LuSbO4 (P4/nbm)
functional: DFT-r2SCAN
mean electron mass: 0.37 electron masses

Hf5ZrN6 (R32), neutral zirconium vacancy defect (Vac_{Zr}), periodic cell with 48 atoms
functional: r2SCAN+SOC
density of states within about 0.4 eV of the Fermi level: 0.236 states/eV per atom

Nb6CP2 (C2/m), vanadium-for-niobium substitution (14-fold site), 1 out of 18
functional: DFT-HSE06
density of states within about 0.4 eV of the Fermi level: 0.360 states/eV per atom

CuSiO3 (Pmma), aluminum-for-silicon substitution (Al_{Si}), 25% Al doping
functional: DFT-HSE06
remark: not the ground state
computed gap between filled and empty levels: 0.000 eV
net spin moment of the cell: 3 μB
largest spin moment on one atom: 0.668 μB

Ti2AsPSe8 (C2/m)
functional: r2SCAN+D3(BJ)
density of states within about 0.4 eV of the Fermi level: 0.356 states/eV per atom
energy of mixing from TiAsSe4 and TiPSe4 in the P2/m structure: 1.722 meV/atom

Pd3In7 (Im-3m), arsenic-for-palladium substitution (As_{Pd}), 1 out of 12
functional: DFT-r2SCAN
lattice constant a: 9.558 Å
mean distance from the doped site to its 9 nearest neighbours: 3.017 Å
change in volume per atom: 1.849 %

In2Ga3N3As2 (Cm)
functional: DFT-r2SCAN
volume: 16.8 Å³ per atom

La3Al4Ge2 (C2/m), (010) surface, 6.5 Å film
functional: HISS+SOC
density of states within about 0.2 eV of the Fermi level: 0.457 states/eV per atom

Ni2CuAl5 (R3m)
functional: MACE-MPA-0 (machine-learned potential)
remark: without LO-TO splitting
top optical phonon: 322 cm⁻¹

Hf6GaSb2 (10-10) surface (P-62m), thickness t = 6.5 Å
functional: DFT-r2SCAN
surface energy: 1.70 J/m²

CaZn3F8 (Cm), neutral fluorine vacancy defect (Vac_{F}) (site 2 of 8), pure-element reservoirs, 36-atom supercell
functional: DFT (LDA)
remark: doubtful: it includes the strain energy of another functional's geometry
defect formation energy: 5.70 eV

Ca4Ir (Pm-3m), iron-for-iridium substitution (Fe_{Ir}), 1 out of 8
functional: DFT-r2SCAN
remark: doubtful
net spin moment of the cell: 4.638 μB

Sn3Ge2Si7 (Cm), neutral Si vacancy (site 3 of 7), 36-atom cell
functional: DFT-r2SCAN
mean outward shift of the defect site's first shell of neighbours: -0.447 Å
largest shift of a host atom: 1.882 Å

RbAgInCl6 (C2), neutral indium interstitial (In_{i}), pure-element reservoirs, 27-atom supercell
functional: DFT-r2SCAN
defect formation energy: -5.00 eV

wurtzite-stannite Cu2ZnSiS4, iron-for-zinc substitution (Fe_{Zn}), 1 out of 4
functional: DFT-r2SCAN
computed widest gap near the Fermi level: 0.863 eV
computed gap between filled and empty levels: 0.863 eV
experiment: undoped Cu2ZnSiS4 (orthorhombic wurtz-stannite, Pmn21): optical gap = 3.25 eV (optical band edge)

tetrataenite (NiFe)
functional: HSE12
remark: doubtful: it relaxed to a cell whose proportions differ from the given one's by over 8%
density of states within about 0.4 eV of the Fermi level: 0.245 states/eV per atom
spin polarisation near the Fermi level: -16.73 %
largest spin moment on one atom: 3.508 μB
experiment: NiFe (alloy, Fm-3m): ordered moment = 2.6 μB (for Fe, neutron diffuse scattering)